IrPdCuAl [F-43m], -1% uniaxial strain along [110] by r2SCAN → density 12.16 g/cm³, mean distance to the nearest neighbour 2.576 Å, shortest distance from Cu to its first shell of neighbours 2.577 Å, longest distance from Cu to its first shell of neighbours 2.591 Å, mean transverse strain 0.345 %
Zn₂Cd₃In₂S₈ [F222, No. 22] by r²SCAN0 (remark: doubtful: it includes the strain energy of another functional's geometry) → energy of mixing from Zn5In2S8 and Cd5In2S8 in the I-4m2 structure 6.892 meV/atom
In [Cmcm, No. 63] by PBEsol → volume 26 Å³ per atom [lab value: In (I4/mmm): volume = 26.14 Å³/atom (diffraction)]
SnPb₃ [Pm3̄m, No. 221] by PET-OMAD-S (machine-learned potential) → bulk modulus 43 GPa
SiO2 [C2], -2.4% biaxial strain in the (010) plane by Tersoff (force field) → energy relative to the unstrained cell 6.622 meV/atom, mean in-plane stress, positive in tension -2.657 GPa
Mg2SnSiN4 [I-42m] by r²SCAN+D3(BJ) → mean electron effective mass 0.25 electron masses
Cu2ZnSiS4 [Pmn21], +2.25% uniaxial strain along [001], other dimensions held by evGW0@r²SCAN → computed band gap 2.3 eV [lab value: unstrained Cu2ZnSiS4 (wurtz-stannite, Pmn21): band gap = 2.99 eV (indirect, E perpendicular to c, extrapolated to 0 K)]
ZrSe2 [R-3m], +1.5% biaxial strain in the (0001) plane by HSE06+D3 → computed smallest direct gap 1.899 eV, energy relative to the unstrained cell 4.572 meV/atom, mean in-plane stress, positive in tension 1.832 GPa [lab value: unstrained ZrSe2 (P-3m1): smallest direct gap = 1.61 eV]
β1-Cu3Al [Fm-3m], -1.5% uniaxial strain along [111] by r2SCAN → lowest optical phonon at the zone centre (negative if imaginary) 163.9 cm⁻¹
LaMnSbO₆ [P312, No. 149], -3% biaxial strain in the (10-10) plane by PBEsol (remark: without LO-TO splitting) → highest zone-center phonon frequency 693 cm⁻¹
TiAl₂Si [Cmcm, No. 63], on the lattice of ZrAl2Si by PBEsol → resistivity at 300 K 42 μΩ cm
BaMgAu2Al2 [P-3m1] by MACE-MPA-0 (machine-learned potential) → lowest optical phonon at the zone centre (negative if imaginary) 53.62 cm⁻¹